Computed values

Crystal	Space group	Case	Method	Remark	Result	experiment
Ba2 Ge1 Si3(010)	Imm2	4.7 Å thick	DFT-PBE	-	density of states within about 0.2 eV of the Fermi level 0.558 states/eV per atom	-
Fe3Ga	-	(111) film, about 8 Å thick	DFT-PBE	-	work function 4.78 eV	-
B3N2P	R32	O substituting for N (site 2 of 2), 1 in 12	PBE+D3	doubtful	net spin moment of the cell 0.346 μB; largest spin moment on one atom 0.036 μB	-
HfTaSi (hafnium tantalum silicide)	Ima2	(010) facet, 6.3 Å thick	DFT-PBEsol	-	surface energy 3.19 J/m2	-
L21 Co2FeAl	-	neutral Fe-on-Al antisite, 32-atom host supercell	DFT-PBEsol	-	mean outward shift of the defect site's first shell of neighbours -0.034 Å; largest shift of a host atom 0.034 Å	-
S3 Sb2	C2/m	nanosheet, 2L	r²SCAN+D3(BJ)	-	electron affinity 4.75 eV	-
Ti-Fe compound TiFe	Pm-3m	(110) facet, 12.4 Å thick	DFT-PBEsol	doubtful	work function 4.50 eV	-
FeSi-type CoSi(001)	-	13.2 Å thick	DFT-PBE	-	work function 4.53 eV	CoSi (P213): work function 4.87 eV (polycrystal)
Ca6HfO8 (calcium hafnium oxide)	Fm-3m	neutral O monovacancy (6-fold site), 30-atom host supercell	DFT-PBEsol	-	mean outward shift of the defect site's first shell of neighbours 0.036 Å; largest shift of a host atom 0.043 Å	-
GaAl2B3N6	Cm	neutral B vacancy (site 3 of 3), 36-atom cell, from the pure elements	PET-OMat-S+D3(BJ) (machine-learned potential)	-	defect formation energy 5.82 eV	-
ZrTi4N5 (zirconium titanium nitride)	C2/m	(100) facet, 8.8 Å thick	DFT-r2SCAN	doubtful: it includes the strain energy of another functional's geometry	surface energy 2.73 J/m2	-
γ-GaSe	R3m	-	r²SCAN+D4	-	mean electron mass 0.14 m_e	GaSe (phase not stated): electron mass 0.5 m_e (in the basal plane, indirect-gap conduction band minimum)
C3 Si1	P-4m2	-	Tersoff (force field)	doubtful: the cell and its end members may not have kept one structure	energy of mixing from C and Si in the Fd-3m structure 300.8 meV/atom	-
TiPtSi (titanium platinum silicide)	Pnma	neutral Ti-on-Pt antisite, 24-atom host supercell	DFT-PBE	-	mean outward shift of the defect site's first shell of neighbours -0.012 Å; largest shift of a host atom 0.109 Å	-
Bi1 Cu2 S4 Sb1	Pmn21	-	PET-OMAD-S (machine-learned potential)	-	bulk modulus 57 GPa	-
K2Pb3P (potassium lead phosphide)	R-3m	-	PET-OMat-S (machine-learned potential)	doubtful: it relaxed to a cell whose proportions differ from the given one's by over 8%	shear modulus (Hill average) 12.38 GPa; Young's modulus (Hill average) 31.98 GPa; highest zone-centre vibration of the computed cell 122.9 cm⁻¹; energy of mixing from KPb2 and KP2 in the Fd-3m structure 25.43 meV/atom; Poisson's ratio (Hill average) 0.291; longitudinal speed of sound in a polycrystal 2.624 km/s	-
InGa3Se2S2	P3m1	Sb substituting for Se (site 1 of 2), 1 in 8	PBE+D3(BJ)	-	lattice constant a 3.773 Å; lattice constant c 15.71 Å; mean distance from the doped site to its 3 nearest neighbours 2.619 Å; change in volume per atom 0.607 %	-
Au3Ag4In5	Cm	-	DFT-r2SCAN	-	volume 20.4 Å³/atom	-
C5 Mo1 Si4	P3m1	-	GFN1-xTB (tight binding)	-	elastic constant C33 333.3 GPa; elastic constant C44 47.21 GPa; Poisson's ratio (Hill average) 0.321	-
O3 Pb1 S1(010)	P21/m	5.4 Å thick	PBE+rVV10L	-	electron affinity 2.87 eV	-
monoclinic NaNiO2(100)	-	7.5 Å thick	DFT-r2SCAN	doubtful: the cell's symmetry or starting geometry may have kept it from a lower structure	density of states within about 0.2 eV of the Fermi level 0.174 states/eV per atom; spin polarisation near the Fermi level -99.98 %; largest spin moment on one atom 0.663 μB	-
CdCl2 (cadmium chloride)	R-3m	nanosheet, 4L	vdW-DF-cx	-	theoretical smallest direct gap 3.760 eV	bulk CdCl2 (R-3m): band gap 6.4 eV (single crystal, near-normal-incidence reflectance)
Ge2 Mg6 Si1	Immm	-	PET-OMat-S (machine-learned potential)	-	energy of formation -0.23 eV/atom	-
Al-Ag compound AlAg	P4/mmm	-	DFT-PBE	-	density of states within about 0.4 eV of the Fermi level 0.368 states/eV per atom; energy of mixing from Al and Ag in the Fm-3m structure -8.429 meV/atom	-